Simulation summary

## AlPN2 (space group Pmma)
DFT (PBE) results
theoretical Eg: 0.00 eV

## cubic LaCoO3 (space group Pm-3m), at 7.5 GPa
DFT-LDA results
remark: doubtful: the result may owe much to the strain of another method's geometry
theoretical Eg: 0.00 eV
experiment: LaCoO3 (perovskite, R-3c) at ambient pressure: band gap = 0.8 eV (approximate value)

## α-alane (AlH3), -0.75% biaxial strain in the (10-10) plane
HSE06@PBE results
theoretical Eg: 3.74 eV
experiment: unstrained AlH3 (R-3c): optical gap = 3.72 eV (powder, UV-vis diffuse reflectance absorption edge)

## ScGaN2 (space group R-3m), +0.5% biaxial strain in the (0001) plane
DFT-LDA results
theoretical Eg: 1.35 eV

## BaPd2P2 (space group No. 123), at 0.5 GPa
DFT-LDA results
theoretical Eg: 0.00 eV

## Ge2SeTe, atomically thin sheet, -2% uniaxial strain in its plane, at right angles to a shortest lattice vector
PBE0@PBE results
theoretical Eg: 1.55 eV

## anatase titanium dioxide (space group No. 141), +2% uniaxial strain along [001], other dimensions held
HSE06 hybrid DFT results
theoretical Eg: 3.67 eV
experiment: unstrained TiO2 (anatase, I41/amd): band gap = 3.2 eV

## ZrN (space group P63/mmc), +0.5% uniaxial strain along [0001]
rev-vdW-DF2 results
theoretical Eg: 0.00 eV
experiment: unstrained ZrN (Fm-3m): band gap = 0 eV (a metal, no gap)

## ZrSi3O8 (space group No. 12)
r2SCAN meta-GGA results
theoretical Eg: 3.66 eV

## Ti3VC2N2 (space group Cm), -1.2% biaxial strain in the (001) plane
optB88-vdW results
theoretical Eg: 0.00 eV

## RbKS3 (space group Cmc21), -1.5% uniaxial strain along [001]
WC results
theoretical Eg: 1.29 eV

## InGaNAs (space group No. 25)
DFT (PBE) results
theoretical Eg: 0.00 eV

## V3CrO8 (space group No. 12), +3% biaxial strain in the (100) plane
DFT (PBE) results
theoretical Eg: 0.00 eV

## Cs2LiAsI6 (space group P4/mmm), +1% biaxial strain in the (001) plane
DFT (PBEsol) results
theoretical Eg: 0.00 eV

## 2H-SiGe, -2% uniaxial strain along [1-100]
HSE06@PBE results
theoretical Eg: 0.73 eV
experiment: Si0.5Ge0.5 (alloy, amorphous): optical gap = 1.43 eV (film, hydrogenated a-Si,Ge:H, about 50 at.% Ge, magnetron sputtered, Tauc plot)

## Cd3S3O10 (space group No. 4)
HSE06@PBE results
theoretical Eg: 4.99 eV

## KAgGeF6 (space group F-43m), on the lattice of KAgSiF6
PBE+D3(BJ) results
theoretical Eg: 1.91 eV

## MgCdCl4, atomically thin sheet
HSE06@PBE results
theoretical Eg: 5.51 eV

## cubic perovskite SrNbO3
DFT-LDA results
theoretical Eg: 0.00 eV

## Cu2GaInSe4 (space group I-4), -1.2% biaxial strain in the (001) plane
PBE0 results
theoretical Eg: 1.67 eV

## β-Si3N4 (space group P63/m), -2.4% biaxial strain in the (0001) plane
HSE06@PBE results
theoretical Eg: 5.32 eV
experiment: unstrained Si3N4 (amorphous): band gap = 4.8 eV (photoelectron spectroscopy)

## WGeSi (space group No. 8), +1.6% uniaxial strain along [001]
DFT (PBE) results
theoretical Eg: 0.00 eV

## NaCuO (space group No. 139), +2% biaxial strain in the (001) plane
r2SCAN meta-GGA results
theoretical Eg: 1.61 eV

## Mn2Co2N (space group No. 65), +3% shear strain between [010] and [100]
DFT (PBEsol) results
theoretical Eg: 0.00 eV

## Ga6P5As (space group P-4m2), +1% uniaxial strain along [100], other dimensions held
DFT (PBEsol) results
theoretical Eg: 1.29 eV

## In2AlPAs2 (space group No. 8)
DFT (PBE) results
theoretical Eg: 0.46 eV

## La3ScO6 (space group No. 148)
vdW-DF-cx results
theoretical Eg: 4.04 eV

## Mg2TiGeO6 (space group No. 146), +1.5% biaxial strain in the (0001) plane
PBE0 results
theoretical Eg: 5.61 eV

## Mg3B5C (space group Amm2), -1.2% biaxial strain in the (010) plane
AM05 results
theoretical Eg: 0.00 eV

## MgZnO2 (space group No. 115)
PBEsol0 results
theoretical Eg: 4.42 eV
experiment: MgZnO2 (alloy, P63mc): band gap = 4.5 eV (film)

## Ag11CuSn4 (space group No. 6), -3% biaxial strain in the (001) plane, other dimensions held
DFT (PBE) results
theoretical Eg: 0.00 eV

## CdI2-type hafnium disulfide, -2% uniaxial strain along [1-100]
HSE06@PBE results
theoretical Eg: 1.63 eV
experiment: unstrained HfS2 (P-3m1): band gap = 1.9 eV